DFT results

PBEsol gives Al₅Ru₂Ta in No. 139 a lowest zone-center optical phonon frequency (negative if imaginary) of 117.5 cm-1.

HSE06 predicts that CaCuTe2 in P4/mmm (remark: doubtful: it includes the strain energy of another functional's geometry) has a formation energy of -0.68 eV/atom.

HSE06 gives CsHg in P-1 an elastic Debye temperature θ_D of 59.04 K.

HSE06 predicts that Be₃MgSe₄ in No. 215 (-1.5% biaxial strain in the (001) plane) has a theoretical energy band gap of 3.51 eV.

rMS-RPBEl predicts that MoV₂Te₆ in No. 12 (+1.5% uniaxial strain along [100], other dimensions held) (remark: doubtful) has a density of states N(E) averaged over approximately E_F ± 0.2 eV of 0.368 states/eV per atom.

LDA predicts that ZnBe₃S₂Te₂ in No. 156 has a m_e* of 0.27 m0.

r2SCAN gives RbKLu2P2O in I4mm (remark: doubtful) a m_e* of 0.35 m0.

r2SCAN predicts that Al₅Ir₂NiCo₂ in No. 2 has a density of states N(E) averaged over approximately E_F ± 0.4 eV of 0.398 states/eV per atom.

revTPSS gives LaCuO3 in R-3c (-1% uniaxial strain along [0001]) a density of states N(E) averaged over approximately E_F ± 0.2 eV of 0.263 states/eV per atom.

HLE17 gives double perovskite TaCrSr₂O₆ (spins alternating (111) planes) a magnetic moment of 0.00 μB per atom.

HSE06 gives Cu₂Fe₃Ni₃ in No. 65 a formation energy of -0.04 eV/atom.

LDA gives ZnMg₃CsPAs₂ in No. 25 a m_e* of 0.20 m0.

r2SCAN predicts that Nb5MoCo4 in P4/mmm has a density of states N(E) averaged over approximately E_F ± 0.2 eV of 1.115 states/eV per atom.

r2SCAN predicts that α-HgNa has a theoretical energy band gap of 0.00 eV.

PBEsol predicts that La2Cu2Cd in Immm has an atomic volume of 22.6 Å³/atom.

PBEsol gives Fe₄LaCaSi₄ in No. 123 a C33 of 154.8 GPa, a C44 of 76.82 GPa, an isotropic Poisson ratio (VRH) of 0.247, a polycrystalline longitudinal sound velocity of 6.234 km/s, a polycrystalline transverse sound velocity of 3.613 km/s and an elastic Debye temperature θ_D of 480.6 K.

HSE06+D3(BJ) gives C₅H₅NO₃S in No. 14 a m_e* of 2.15 m0.

HSE06 gives In₂F₃ in No. 12 (-0.75% biaxial strain in the (001) plane) a longest F–neighbour distance in the first coordination sphere of 2.882 angstrom and a perpendicular strain ε_⊥ along the (001) normal of 0.773 %.

HSE06 gives Ni₃CoCa₂ in No. 12 (+1.2% uniaxial strain along [010]) a density of states N(E) averaged over approximately E_F ± 0.4 eV of 0.325 states/eV per atom, a spin polarisation of the electronic states near the Fermi level of -19.23 % and a maximum site-projected spin moment of 1.915 μ_B.

Experiment gives unstrained MoN (P63mc) a volume of 10.01 Å³/atom (diffraction). r2SCAN gives MoN (molybdenum mononitride) in No. 62 (-2.4% uniaxial strain along [001]) an atomic volume of 10.0 Å³/atom.

vdW-DF2 gives MgZrO₃ (magnesium zirconate) in No. 99 (on the lattice of MgTiO3) a m_e* of 0.41 m0.

HSE06 gives Na₂CsP in No. 166 (on the lattice of CsNa2As) a theoretical smallest direct gap of 0.785 eV and a direction-averaged hole mass m_h (harmonic mean) of 0.396 m0.

In experiments on C6H3I2NO3 (P-1), the volume is 14.42 Å³/atom (120 K, diffraction). rVV10 predicts that C₆H₃I₂NO₃ in No. 2 has an atomic volume of 14.1 Å³/atom.

Experiment gives CrNaSe2 (R-3m) at ambient pressure a saturation moment per atom of 0.75 μB (single crystal, in a saturating field, 2 K, SQUID magnetometry). DSH gives CrNaSe₂ in No. 164 (at 3 GPa) a magnetic moment of 0.75 μB per atom.

PBEsol+DMFT predicts that LuHfNi2Ga4 in Amm2 has a largest lasting magnetic moment of any d shell in the paramagnetic regime of 0.014 μ_B, a maximum instantaneous local moment of a d shell of 1.011 μ_B and a quasiparticle mass enhancement factor m*/m_b of 1.077.

r2SCAN gives BiBa₂Cl in No. 166 a C13 of 15.86 GPa, a C33 of 20.33 GPa, a C44 of 16.84 GPa, an isotropic Poisson ratio (VRH) of 0.254, a polycrystalline longitudinal sound velocity of 2.675 km/s and a polycrystalline transverse sound velocity of 1.536 km/s.

r2SCAN gives Mn₄Se₂STe in No. 121 (remark: not the ground state) a maximum site-projected spin moment of 4.483 μ_B.

RPA@r²SCAN gives Mg2NiO3 in P-3m1 (remark: doubtful: it includes the strain energy of another functional's geometry) a formation energy of -2.42 eV/atom.

PBEsol gives Cs₂PtI₆ (cesium hexaiodoplatinate) in No. 225 (+1.5% biaxial strain in the (111) plane, other dimensions held) (remark: doubtful) a direction-averaged hole mass m_h (harmonic mean) of 0.812 m0.

HSE06 predicts that SnGe₂C₃Si₂ in No. 1 has a lattice parameter a of 4.866 angstrom, a b of 4.876 angstrom, a unit cell dimension c of 5.820 angstrom, a D_calc of 5.208 g/cm^3, an average nearest-neighbor distance ⟨d_NN⟩ of 2.005 angstrom and a shortest Si–neighbor distance in the first coordination shell of 1.903 angstrom.

PET-OMat-S+D3(BJ) (machine-learned potential) gives ScSbSeTe2 in R3m an atomic volume of 27.8 Å³/atom.

PBEsol predicts that SnHgCu₂Se₂S₂ in No. 42 has an atomic volume of 22.6 Å³/atom.